Formula & Symmetry & System & experimental value & Functional & Remark & Result \\
\hline
BaLaCuTe$_{3}$ & Cmcm & - & - & r2SCAN+rVV10 & - & magnetization M 0.00 μB/atom \\
ScCuAuSi$_{2}$ & I$\bar{4}$m2 & nonmagnetic calculation & - & r2SCAN & - & crystal density 7.52 g/cm^3; cohesive energy (E$_{coh}$) 4.61 eV/atom; electronic density of states at the Fermi level N(E$_{F}$) 0.21 per eV per atom \\
Ca2Eu2Sb2O & I4/mmm & - & - & PBE & - & formation enthalpy -1.57 eV/atom \\
K3Fe4(PO4)4 & P1 & - & - & r2SCAN & the magnetic order is undecided & site magnetic moment (max.) 3.52 Bohr magnetons; saturation magnetic polarisation J$_{s}$ 0.23 T; magnitude of the spin polarization at the Fermi level 34 %; energy of the lowest non-ferromagnetic order relative to the ferromagnetic state -1 meV per magnetic atom \\
Ba$_{5}$Co$_{5}$O$_{14}$ & C2 & - & - & r2SCAN+U & - & crystal density 6.06 g/cm^3 \\
AgAlSi$_{2}$P$_{4}$ & I$\bar{4}$2m & - & - & HSEsol & - & magnetization M 0.00 μB/atom \\
K$_{8}$I$_{7}$ & Fm$\bar{3}$m & - & - & r2SCAN+rVV10 & - & crystal density 2.91 g/cm^3; formation energy ΔE$_{cp}$ relative to the most competing phases 29 meV atom⁻¹; cohesive energy (E$_{coh}$) 2.72 eV/atom \\
KLa$_{2}$NbO$_{6}$ & P$\bar{3}$1m & nonmagnetic calculation & - & r2SCAN & - & crystal density 3.95 g/cm^3; cohesive energy (E$_{coh}$) 6.31 eV/atom \\
WCo$_{2}$Ir$_{4}$Ga & P4/mmm & nonmagnetic calculation & - & r2SCAN & - & formation enthalpy -0.19 eV/atom \\
Li$_{3}$Mn$_{2}$GeP & P4mm & - & - & PBE & - & formation enthalpy -0.36 eV/atom \\
CoO$_{2}$ (cobalt(IV) oxide) & I$\bar{4}$2d & - & CoO2 (Cm): volume = 10.12 Å³/atom (diffraction) & r2SCAN+U+rVV10 & - & volume per atom 17.1 Å³ per atom \\
MgThSnBr$_{8}$ & I$\bar{4}$ & - & - & HSE06 & - & calculated direct band gap 4.15 eV \\
Pb(OH)$_{3}$ & R3 & - & - & r2SCAN+rVV10 & - & volume per atom 10.6 Å³ per atom \\
LiEuCl3 & Pnma & - & - & r2SCAN & the magnetic order is undecided & magnetization M 1.40 μB/atom \\
Na3AuP2 & P-1 & - & - & PBE & - & volume per atom 25.8 Å³ per atom \\
Li3Ca4Al2H9 & I4mm & - & - & r2SCAN & - & magnetization M 0.00 μB/atom \\
B2 HfPt & Pm$\bar{3}$m & - & - & PBE & - & crystal density 16.73 g/cm^3; formation energy ΔE$_{cp}$ relative to the most competing phases 167 meV atom⁻¹; cohesive energy (E$_{coh}$) 6.92 eV/atom; electronic density of states at the Fermi level N(E$_{F}$) 0.78 per eV per atom \\
SrMnCuAs$_{2}$ & I$\bar{4}$m2 & - & - & r2SCAN & - & crystal density 5.74 g/cm^3; formation energy ΔE$_{cp}$ relative to the most competing phases 13 meV atom⁻¹; cohesive energy (E$_{coh}$) 3.69 eV/atom; electronic density of states at the Fermi level N(E$_{F}$) 0.22 per eV per atom \\
MnO$_{2}$ (manganese(IV) oxide) & P6$_{3}$/m & - & MnO2 (P42/mnm): volume = 9.21 Å³/atom (diffraction) & r2SCAN+U & - & volume per atom 10.3 Å³ per atom \\
Tm$_{4}$BeS$_{7}$ & P6$_{3}$ & - & - & HSE06 & 4f levels left out & calculated bandgap energy 2.30 eV \\
Cs3KHgSe3 & Cc & - & - & r2SCAN+rVV10 & - & formation enthalpy -1.13 eV/atom \\
Tl$_{2}$C$_{2}$O$_{4}$ (thallous oxalate) & P2$_{1}$/c & - & - & r2SCAN+rVV10 & - & crystal density 6.76 g/cm^3; formation energy ΔE$_{cp}$ relative to the most competing phases 39 meV atom⁻¹; cohesive energy (E$_{coh}$) 5.09 eV/atom \\
CsLiCoS$_{2}$ & P2$_{1}$/c & - & - & r2SCAN & - & crystal density 3.80 g/cm^3; formation energy ΔE$_{cp}$ relative to the most competing phases -51 meV atom⁻¹; cohesive energy (E$_{coh}$) 3.73 eV/atom \\
MnRhAs & P4/nmm & - & MnRhAs (P-62m): volume = 15.02 Å³/atom (diffraction) & PBE & - & volume per atom 15.3 Å³ per atom \\